Simulation summary

Crystal  Symmetry  System  Theory  Remark  Volume [Å^3/atom]  measured
KRhSe2  R-3m  -  PBEsol  -  22.3  -
C18H12N6NiS4  P-1  under 3 GPa pressure  r2SCAN+D3(BJ)  -  10.8  C18H12N6NiS4 (P-1) at ambient pressure: volume 12.39 Å³/atom (15 K, diffraction)
AgV3  Pm-3m  under 7.5 GPa pressure  r2SCAN+rVV10  -  13.7  -
BaPbZr2O6  Amm2  -  PBEsol  -  14.6  -
Mg2Nb2O7  C2/m  -  MACE-MPA-0 (machine-learned potential)  -  14.0  -
Cl6Li2Te  P-31m  ordering with P-31m symmetry, 33% of pairs unlike  rev-vdW-DF2  -  21.6  -
AgAlNiTi  F-43m  -  LDA  -  13.7  -
As5SY6  C2/m  (001) in-plane biaxial strain of +3%  SevenNet-0 (machine-learned potential)  -  25.1  -
Ba2FeNZn  P4/mmm  -  PBEsol  not the ground state; doubtful  22.7  -
GaMg4Sn5  P4/mmm  -  r2SCAN+rVV10  -  23.1  -
Hf2KO6Pb  C2/c  -  PBEsol  -  17.4  -
Bi3La4Te  P2/c  (100) in-plane biaxial strain of -0.5%  MACE-MPA-0 (machine-learned potential)  -  36.3  -
IrPd3Y2  R-3m  -  PET-OMat-S (machine-learned potential)  -  18.7  -
Al8CoGa4PtY2  I4/mmm  -  r2SCAN  -  17.6  -
B2PbS6Sr  R-3  -  BLYP  -  27.2  -
CGa4Cl6O  R3m  at 1 GPa  r2SCAN+D3(BJ)  -  23.9  -
OPrSe2V  C2/m  (001) in-plane biaxial strain of -1.5%  PBEsol  -  17.4  -
TaW2  Fd-3m  -  PET-MAD-S 1.6 (machine-learned potential)  -  17.1  -
Ge3Si4C3  Cm  +1.5% biaxial strain in the (100) plane  PET-OMAD-S (machine-learned potential)  -  14.4  -
Pb4SSeTe2  Cmmm  -  HSE06  -  31.5  -
CCrNNb  P4/mmm  -  PET-OMat-S (machine-learned potential)  -  10.4  -
CrTa8  I4/mmm  -  r2SCAN  -  17.3  -
As6S2Te7  C2/m  -  MACE-MPA-0+D3(BJ) (machine-learned potential)  -  25.6  -
AlMo5W3  Imm2  -  SOGGA  -  15.3  -
skippenite (Bi2Se2Te)  -  (11-20) in-plane biaxial strain of +4.5%  PET-OMat-S+D3(BJ) (machine-learned potential)  -  32.1  unstrained Bi2Se2Te (R-3m): volume 29.43 Å³/atom (diffraction)
InS2  P-3m1  -  r2SCAN  -  21.1  -
Al5Ni3  C2/m  (001) in-plane biaxial strain of +3%  EAM (force field)  -  13.4  -
Cs2SiZn  Cmcm  (001) in-plane biaxial strain of -2%  BEEF-vdW  -  39.6  -
Ga2SbP  Pmc21  -  HSE06  -  24.3  -
SSe5Te4Zr5  P3m1  -  rev-vdW-DF2  -  26.7  -
Ta6W5Al  Immm  -  PBEsol  -  16.5  -
C15H15N3O2  P-1  at 2 GPa  SevenNet-0+D3(BJ) (machine-learned potential)  -  8.0  C15H15N3O2 (P-1) at ambient pressure: volume 9.46 Å³/atom (120 K, diffraction)